Calculated properties

SrBr2O4 (space group Fddd) by HSE06 → calculated smallest direct band-gap energy E_g,dir 3.37 eV
lithium copper magnesium telluride (LiCuMgTe2) (space group P3m1) by PBE → calculated smallest direct band-gap energy E_g,dir 1.11 eV
magnesium zinc titanium oxide (MgZn3Ti2O8) (space group C2/m) by HSE06 → calculated smallest direct band-gap energy E_g,dir 4.08 eV
boron nitride (space group R3m) by HSE06 → calculated smallest direct band-gap energy E_g,dir 5.38 eV [measured: BN (hexagonal (layered), P63/mmc): smallest direct gap 6.42 eV (film, 300 K, photocurrent excitation spectroscopy)]
indium gallium sulfide (InGaS3) (space group Ama2) by HSE06+D3 → calculated smallest direct band-gap energy E_g,dir 3.04 eV, D_calc 4.17 g/cm3, energy above the convex hull of competing phases 17 meV atom⁻¹ [measured: InGaS3 (P61): band gap 2.73 eV (imaging spectroscopic ellipsometry)]
potassium disilicate (space group C2/c) by HSE06 → calculated smallest direct band-gap energy E_g,dir 5.96 eV
rubidium hexafluorohafnate (space group P-3m1) by HSE06 → calculated smallest direct band-gap energy E_g,dir 9.55 eV
TlThNS (space group P-3m1) by HSE06 → calculated smallest direct band-gap energy E_g,dir 2.57 eV, D_calc 8.24 g/cm3
CaAl2Te4 (space group P4/nbm) by HSE06 → calculated smallest direct band-gap energy E_g,dir 2.03 eV
LiSi5S (space group P-3m1) by HSE06 → calculated smallest direct band-gap energy E_g,dir 2.04 eV
RbNbCl6 (space group F-43m) by HSE06 → calculated smallest direct band-gap energy E_g,dir 3.22 eV
rubidium potassium sodium oxide (RbKNa2O2) (space group Pmma) by HSE06 → calculated smallest direct band-gap energy E_g,dir 3.82 eV
cubic cesium perchlorate (space group F-43m) by HSE06 → calculated smallest direct band-gap energy E_g,dir 7.39 eV
thallium palladium sulfide (TlPd2S3) (space group R-3m) by HSE06 → calculated smallest direct band-gap energy E_g,dir 1.62 eV
neodymium tantalate (space group P2_1/c) by r2SCAN (remark: 4f levels left out) → calculated smallest direct band-gap energy E_g,dir 4.27 eV
magnesium beryllium chloride (MgBeCl4) (space group Cmcm) by r2SCAN+rVV10 → calculated smallest direct band-gap energy E_g,dir 5.32 eV
barium lead lanthanum fluoride (BaPbLaF7) (space group Cm) by r2SCAN → calculated smallest direct band-gap energy E_g,dir 5.87 eV
CaCdSi2O6 (space group C2/c) by r2SCAN → calculated smallest direct band-gap energy E_g,dir 4.53 eV
LiZn2BO4 (space group Pmc21) by r2SCAN → calculated smallest direct band-gap energy E_g,dir 3.62 eV
K2PbH2S3 (space group Cm) by HSE06 → calculated smallest direct band-gap energy E_g,dir 2.88 eV
CaSn3GeTe5 (space group Cm) by HSE06 → calculated smallest direct band-gap energy E_g,dir 0.83 eV
Cs2S (space group Fm-3m) by r2SCAN+rVV10 → calculated smallest direct band-gap energy E_g,dir 2.70 eV
ferruccite (NaBF4) (space group Cmcm) by r2SCAN+rVV10 → calculated smallest direct band-gap energy E_g,dir 9.44 eV
Bi2SnI2 (space group R-3m) by HSE06 → calculated smallest direct band-gap energy E_g,dir 0.11 eV
CsZn2InTe4 (space group Ama2) by r2SCAN → calculated smallest direct band-gap energy E_g,dir 1.64 eV
magnesium beryllium phosphide (MgBe2P2) (space group P-3m1) by HSE06 → calculated smallest direct band-gap energy E_g,dir 3.51 eV
lithium lanthanum iron oxide (LiLa2FeO6) (space group R-3) by r2SCAN+U → calculated smallest direct band-gap energy E_g,dir 1.88 eV
lithium silver magnesium iodide (LiAgMgI4) (space group I-4) by HSE06 → calculated smallest direct band-gap energy E_g,dir 4.11 eV
KBiOSe (space group P4/nmm) by HSE06 → calculated smallest direct band-gap energy E_g,dir 1.31 eV, D_calc 5.76 g/cm3, energy above the convex hull of competing phases 114 meV atom⁻¹
chalcopyrite magnesium silicon arsenide (space group I-42d) by HSE06 → calculated smallest direct band-gap energy E_g,dir 1.78 eV [measured: optical gap 1.83 eV (at an unstated temperature)]
strontium mercury arsenide (Sr2HgAs2) (space group Cmc2_1) by HSE06 → calculated smallest direct band-gap energy E_g,dir 0.70 eV
barium lutetium protactinium oxide (Ba2LuPaO6) (space group Fm-3m) by HSE06 → calculated smallest direct band-gap energy E_g,dir 5.40 eV